DFT results

TiAl3O6 [R3, #146]
functional: SevenNet-l3i5 (machine-learned potential)
enthalpy of formation: -2.9 eV atom⁻¹

PbMgSSe [R3m], (11-20) surface, 8.0 Å film
functional: DFT-PBEsol
nearest-neighbor distance averaged over all atoms: 2.546 Å
film thickness (nucleus to nucleus): 6.690 Å
minimum interatomic distance: 2.436 Å

HfSn2, (0001) film, about 13 Å thick
functional: vdW-DF-C09
calculated band gap: 0.0 eV

AlB2P2As [P3m1], (11-20) surface, 5.2 Å film
functional: DFT-PBE
surface energy: 1.0 J m⁻²

(110) Pb2SnSe2Te surface [I4/mmm, #139], 9.2 Å thick film
functional: DFT-PBE
ionization potential (IP): 3.9 eV

CaZrS3 [Pnma, #62], As dopant on a S site (next to 2 Zr), substitution level 1/24
functional: DFT-r2SCAN
remark: doubtful: it includes the strain energy of another functional's geometry
ΔE_sub: 2.7 eV

(11-20) ScTaC2 surface [R-3m, #166], 6.3 Å thick film
functional: DFT-PBEsol
electron work function: 3.5 eV

(110) zincblende GaBi surface, 11.4 Å thick film
functional: DFT-PBE
calculated band gap: 0.0 eV

monoclinic GaAlO3 [C2/m]
functional: PBE0@PBE
calculated direct band gap: 6.095 eV
expt.: GaAlO3 (alloy, R-3c): band gap 6.45 eV (film, XPS energy-loss onset)

WMoO6 [Pmn21]
functional: DFT-PBE
calculated band gap: 1.2 eV

(11-20) Ga5P4As surface [R3m, #160], 3.9 Å thick film
functional: DFT-PBE
nearest-neighbor distance averaged over all atoms: 2.323 Å
film thickness (nucleus to nucleus): 2.676 Å
minimum interatomic distance: 2.306 Å

CuInF4 [C2/m, #12]
functional: DFT-PBEsol
calculated gap between the highest occupied and lowest unoccupied levels: 0.132 eV

CdHgTe2 [P3m1, #156]
functional: PET-MAD-S 1.6 (machine-learned potential)
enthalpy of formation: -0.4 eV atom⁻¹

(110) CrMnTe2 surface [P4/mmm, #123], 8.6 Å thick film
functional: DFT (LDA)
electronic DOS in a window of about ±0.2 eV centered on the Fermi energy: 0.555 states/eV per atom
spin polarisation in the vicinity of the Fermi level: 16.87 %
largest atomic spin magnetic moment: 4.455 Bohr magnetons

CuAl3 [P-3m1, #164]
functional: PBE+D3(BJ)
electronic DOS in a window of about ±0.2 eV centered on the Fermi energy: 0.325 states/eV per atom

Cd2SbPS6 [Cm, #8], 2D form, 2L
functional: PBE+D3
cleavage energy: 0.3 J m⁻²

Sb2Te3 [R-3m, #166], 2D form, 3L
functional: DFT-HSE06
calculated band gap: 0.4 eV
expt.: bulk Sb2Te3 (rhombohedral, R-3m): band gap 0.3 eV

alpha-Bi2Pd [C2/m, #12]
functional: DFT-PBE
length of lattice vector a: 12.92 Å
unit-cell parameter b: 4.342 Å
lattice constant c: 5.756 Å
volumetric mass density: 11.08 g cm⁻³
nearest-neighbor distance averaged over all atoms: 2.885 Å
interaxial angle β in the conventional cell: 103.2 deg
expt.: a = 12.75, b = 4.29, c = 5.67 Å (single crystal, single-crystal X-ray films, on the paper's own axes), density 11.65 g/cm³ (α, X-ray density)

CuPt-ordered InAlP2
functional: PBE0@PBE
calculated band gap: 2.7 eV
expt.: Al0.5In0.5P (alloy, F-43m): smallest direct gap 2.69 eV (film, 5 K)

TiN [P63/mmc], neutral N vacancy, 36-atom cell
functional: DFT-PBE
electronic DOS in a window of about ±0.4 eV centered on the Fermi energy: 0.384 states/eV per atom

(010) CsInTe3 surface [P21/c, #14], 6.6 Å thick film
functional: DFT (LDA)
remark: doubtful: it includes the strain energy of another functional's geometry
surface energy: 0.2 J m⁻²

PdPb2 [I4/mcm, #140], neutral vacant Pd site, supercell of 24 atoms
functional: DFT-PBE
electronic DOS in a window of about ±0.4 eV centered on the Fermi energy: 0.460 states/eV per atom

(110) Sn2SiGe surface [Imm2, #44], slab thickness 12.4 Å, H-passivated
functional: DFT-HSE06
calculated band gap: 1.1 eV

BaSeS3 [P21/m, #11]
functional: PBEsol+D3
directional harmonic mean hole mass ⟨1/mh*⟩⁻¹: 0.589 m₀